We ran PET-OMAD-S (machine-learned potential) on C2GaV in #186 and found that its Hill-averaged shear modulus G$_H$ is 56.46 GPa, its VRH Young's modulus is 151.9 GPa, its C$_{11}$ is 272.7 GPa, its C$_{12}$ is 153.4 GPa, its C$_{13}$ is 115.8 GPa and its C$_{33}$ is 194.8 GPa. When In$_4$Ga$_2$Se$_3$S$_3$ in No. 8 is calculated with PET-OMat-S+D3(BJ) (machine-learned potential), the Hill-averaged shear modulus G$_H$ is 14.63 GPa, the VRH Young's modulus is 37.12 GPa and the VRH Poisson's ratio is 0.269. When ordered Si$_{0.5}$Sn$_{0.25}$Ge$_{0.25}$ in No. 157 is calculated with PET-MAD-S 1.6 (machine-learned potential), the Hill-averaged shear modulus G$_H$ is 39.93 GPa, the VRH Young's modulus is 100.2 GPa, the C$_{11}$ is 125.8 GPa, the C$_{12}$ is 46.47 GPa, the C$_{13}$ is 28.45 GPa and the C$_{33}$ is 153.0 GPa. When In$_5$GaAs$_6$ in No. 8 is calculated with PET-OMat-S (machine-learned potential), the Hill-averaged shear modulus G$_H$ is 26.67 GPa, the VRH Young's modulus is 67.89 GPa, the VRH Poisson's ratio is 0.273, the Vickers hardness (empirical model) is 4.028 GPa, the v$_L$ (polycrystal) is 4.018 km/s and the transverse sound velocity v$_t$ of the polycrystalline aggregate is 2.247 km/s. We ran rigid-ion Morse (force field) on Zr$_2$TiSi$_3$O$_{12}$ in No. 3 and found that its Hill-averaged shear modulus G$_H$ is 16.01 GPa, its VRH Young's modulus is 42.52 GPa, its highest zone-center phonon frequency of the computed cell is 1032 cm-1, its mixing enthalpy with respect to P2 TiSiO$_4$ and P2 ZrSiO$_4$ is -23.93 meV per atom, its VRH Poisson's ratio is 0.327 and its v$_L$ (polycrystal) is 4.569 km/s. When Mg$_3$CdZn$_2$O$_6$ in No. 156 is calculated with MACE-MPA-0 (machine-learned potential), the Hill-averaged shear modulus G$_H$ is 70.82 GPa, the VRH Young's modulus is 184.2 GPa, the highest zone-center phonon frequency of the computed cell is 546.3 cm-1, the VRH Poisson's ratio is 0.300, the v$_L$ (polycrystal) is 6.745 km/s and the transverse sound velocity v$_t$ of the polycrystalline aggregate is 3.603 km/s. We ran PET-OMat-S (machine-learned potential) on cubic calcium titanate in No. 221 and found that its Hill-averaged shear modulus G$_H$ is 101.2 GPa, its VRH Young's modulus is 254.0 GPa, its C$_{11}$ is 325.8 GPa, its C$_{12}$ is 96.90 GPa, its C$_{44}$ is 93.16 GPa and its VRH Poisson's ratio is 0.256. In the lab, CaTiO3 (perovskite, Pnma) shows a shear modulus of 104 GPa (isotropic aggregate) and a Poisson's ratio of 0.25. When AlBP$_2$ in No. 115 is calculated with SevenNet-l3i5 (machine-learned potential), the Hill-averaged shear modulus G$_H$ is 58.54 GPa, the VRH Young's modulus is 154.0 GPa, the VRH Poisson's ratio is 0.315, the v$_L$ (polycrystal) is 8.826 km/s, the transverse sound velocity v$_t$ of the polycrystalline aggregate is 4.584 km/s and the θ$_D$ from the mean sound velocity is 621.2 K. We ran PET-OMat-S (machine-learned potential) on magnesium oxide in No. 216 and found that its Hill-averaged shear modulus G$_H$ is 52.72 GPa, its VRH Young's modulus is 136.9 GPa, its C$_{11}$ is 150.5 GPa, its C$_{12}$ is 94.86 GPa and its C$_{44}$ is 80.76 GPa. As measured, MgO (cubic, Fm-3m) has a Young's modulus of 300 GPa (polycrystal, 293 K). As measured, MgO (periclase, Fm-3m) has a shear modulus of 131 GPa (298 K, isotropic aggregate (VRH)). When CsRb$_2$Ga$_9$ in No. 119 is calculated with PET-OMat-S (machine-learned potential), the Hill-averaged shear modulus G$_H$ is 20.14 GPa, the VRH Young's modulus is 49.02 GPa, the C$_{11}$ is 60.60 GPa, the C$_{12}$ is 6.75 GPa, the C$_{13}$ is 16.26 GPa and the C$_{33}$ is 60.54 GPa. When ordered Pt$_3$Si$_{1.5}$Ge$_{0.5}$ in No. 12 is calculated with MACE-MPA-0 (machine-learned potential), the Hill-averaged shear modulus G$_H$ is 58.75 GPa, the VRH Young's modulus is 160.2 GPa, the highest zone-center phonon frequency of the computed cell is 349.1 cm-1, the mixing enthalpy with respect to Cmcm Pt$_3$Ge$_2$ and Cmcm Pt$_3$Si$_2$ is -6.699 meV per atom, the VRH Poisson's ratio is 0.363 and the v$_L$ (polycrystal) is 4.394 km/s. We ran DFT (PBEsol) on ScCrFeCoO$_6$ in No. 146 and found that its Hill-averaged shear modulus G$_H$ is 85.09 GPa, its VRH Young's modulus is 225.9 GPa, its C$_{11}$ is 353.9 GPa, its C$_{12}$ is 192.0 GPa, its C$_{13}$ is 162.3 GPa and its C$_{33}$ is 261.2 GPa. When potassium lutetium tetrafluoride in No. 166 is calculated with DFT (PBE), the Hill-averaged shear modulus G$_H$ is 27.28 GPa, the VRH Young's modulus is 69.76 GPa, the C$_{11}$ is 100.8 GPa, the C$_{12}$ is 50.41 GPa and the C$_{13}$ is 26.82 GPa. When Sn$_2$PbGeSi$_4$O$_{16}$ in No. 8 is calculated with MACE-MPA-0 (machine-learned potential), the Hill-averaged shear modulus G$_H$ is 111.1 GPa, the VRH Young's modulus is 279.6 GPa, the highest zone-center phonon frequency of the computed cell is 833.0 cm-1, the mixing enthalpy with respect to Pm SnGeSi$_2$O$_8$ and Pm SnPbSi$_2$O$_8$ is 12.88 meV per atom, the VRH Poisson's ratio is 0.259 and the v$_L$ (polycrystal) is 7.513 km/s. When AlO6Pr2Ti in #148 is calculated with DFT (PBE), the Hill-averaged shear modulus G$_H$ is 68.12 GPa, the VRH Young's modulus is 178.0 GPa, the highest zone-center phonon frequency of the computed cell is 729.7 cm-1, the largest on-site spin moment is 2.126 Bohr magnetons, the mixing enthalpy with respect to R$\bar{3}$c PrTiO$_3$ and R$\bar{3}$c PrAlO$_3$ is 7.296 meV per atom and the VRH Poisson's ratio is 0.306. We ran PET-OMat-S (machine-learned potential) on Au$_3$Y$_3$Se$_5$S in No. 146 and found that its Hill-averaged shear modulus G$_H$ is 11.16 GPa, its VRH Young's modulus is 30.08 GPa, its highest zone-center phonon frequency of the computed cell is 276.7 cm-1, its mixing enthalpy with respect to P3m1 AuYS$_2$ and P3m1 AuYSe$_2$ is -16.30 meV per atom, its VRH Poisson's ratio is 0.348 and its v$_L$ (polycrystal) is 2.714 km/s. We ran PET-OMat-S (machine-learned potential) on Co$_2$Ni$_4$P$_3$ in No. 38 and found that its Hill-averaged shear modulus G$_H$ is 63.40 GPa, its VRH Young's modulus is 172.7 GPa, its highest zone-center phonon frequency of the computed cell is 421.6 cm-1, its VRH Poisson's ratio is 0.362, its v$_L$ (polycrystal) is 6.230 km/s and its transverse sound velocity v$_t$ of the polycrystalline aggregate is 2.897 km/s. When Ba$_3$B$_6$Sn$_2$O$_{16}$ in No. 2 is calculated with MACE-MPA-0 (machine-learned potential), the Hill-averaged shear modulus G$_H$ is 31.49 GPa, the VRH Young's modulus is 81.91 GPa, the highest zone-center phonon frequency of the computed cell is 1301 cm-1, the VRH Poisson's ratio is 0.301, the v$_L$ (polycrystal) is 4.902 km/s and the transverse sound velocity v$_t$ of the polycrystalline aggregate is 2.618 km/s. We ran r2SCAN meta-GGA on Mg$_2$CdZn$_3$O$_6$ in No. 146 and found that its Hill-averaged shear modulus G$_H$ is 39.31 GPa, its VRH Young's modulus is 107.2 GPa, its highest zone-center phonon frequency of the computed cell is 593.2 cm-1, its VRH Poisson's ratio is 0.363, its v$_L$ (polycrystal) is 6.030 km/s and its transverse sound velocity v$_t$ of the polycrystalline aggregate is 2.793 km/s. We ran SevenNet-0 (machine-learned potential) on BaTaSbO6 in P312 and found that its Hill-averaged shear modulus G$_H$ is 35.03 GPa, its VRH Young's modulus is 91.82 GPa, its C$_{11}$ is 179.2 GPa, its C$_{12}$ is 88.12 GPa, its C$_{13}$ is 45.76 GPa and its C$_{33}$ is 84.41 GPa. We ran PET-MAD-S 1.6 (machine-learned potential) on ordered Al$_{0.4}$In$_{0.6}$P$_{0.6}$Sb$_{0.4}$ in No. 8 and found that its Hill-averaged shear modulus G$_H$ is 29.82 GPa, its VRH Young's modulus is 76.48 GPa, its highest zone-center phonon frequency of the computed cell is 407.6 cm-1, its mixing enthalpy with respect to Cm In$_5$P$_3$Sb$_2$ and Cm Al$_5$P$_3$Sb$_2$ is 12.67 meV per atom, its VRH Poisson's ratio is 0.282 and its Vickers hardness (empirical model) is 4.502 GPa. We ran PET-OMat-S (machine-learned potential) on Co3Ir in Pm-3m and found that its Hill-averaged shear modulus G$_H$ is 103.7 GPa, its VRH Young's modulus is 238.4 GPa, its ΔE$_{mix}$ vs. Fm$\bar{3}$m Ir and Fm$\bar{3}$m Co is 36.74 meV per atom, its VRH Poisson's ratio is 0.149, its v$_L$ (polycrystal) is 4.410 km/s and its transverse sound velocity v$_t$ of the polycrystalline aggregate is 2.831 km/s. We ran DFT (PBEsol) on ordered Al$_{0.25}$Ga$_{0.75}$P in No. 215 and found that its Hill-averaged shear modulus G$_H$ is 50.99 GPa, its VRH Young's modulus is 127.6 GPa, its highest zone-center phonon frequency of the computed cell is 430.1 cm-1, its mixing enthalpy with respect to F$\bar{4}$3m GaP and F$\bar{4}$3m AlP is 3.178 meV per atom, its VRH Poisson's ratio is 0.251 and its Vickers hardness (empirical model) is 7.699 GPa. When zinc-blende GaN in F-43m is calculated with GFN1-xTB (tight binding), the Hill-averaged shear modulus G$_H$ is 54.44 GPa, the VRH Young's modulus is 137.7 GPa, the C$_{11}$ is 147.7 GPa, the C$_{12}$ is 72.44 GPa, the C$_{44}$ is 69.76 GPa and the VRH Poisson's ratio is 0.265. In the lab, it shows a C11 of 285 GPa (4.7 K, picosecond acoustics). In the lab, GaN (F-43m) shows a Young's modulus of 293 GPa (film, Berkovich nanoindentation), a C12 of 149 GPa (film, 515 nm, 295 K, surface Brillouin scattering) and a C44 of 157.7 GPa (film, 515 nm, 295 K, surface Brillouin scattering). In the lab, GaN (P63mc) shows a shear modulus of 120 GPa (isotropic average) and a Poisson's ratio of 0.23 (biaxial strain, survey of literature data, x-ray lattice strain).